Calculated properties

P2S3 (Pmn2_1, No. 31)
functional: HSE06+D3(BJ)
mean atomic volume: 23.3 Å^3/atom

YCaC4 (Cmmm, No. 65), +1% strain applied along the [001] axis
functional: r²SCAN+D3(BJ)
mean atomic volume: 14.5 Å^3/atom

SiS2 (P3_221, No. 154)
functional: r²SCAN-L
mean atomic volume: 21.3 Å^3/atom
measured: SiS2 (I-42d): volume = 21.34 Å³/atom (diffraction)

ZnZr3N (Pm-3m, No. 221)
functional: MACE-MPA-0 (machine-learned potential)
mean atomic volume: 17.4 Å^3/atom

SnAgSr (P6_3/mmc, No. 194)
functional: MACE-MPA-0 (machine-learned potential)
mean atomic volume: 28.8 Å^3/atom

wurtzite BeS (P6_3mc, No. 186), under biaxial strain of +1.5% in the (11-20) plane
functional: DFT (LDA)
mean atomic volume: 14.2 Å^3/atom

SrCuSi (P63/mmc)
functional: DFT-r2SCAN
mean atomic volume: 22.6 Å^3/atom

Cd2GeSiAs4 (I-42m, No. 121)
functional: DFT (LDA)
mean atomic volume: 24.0 Å^3/atom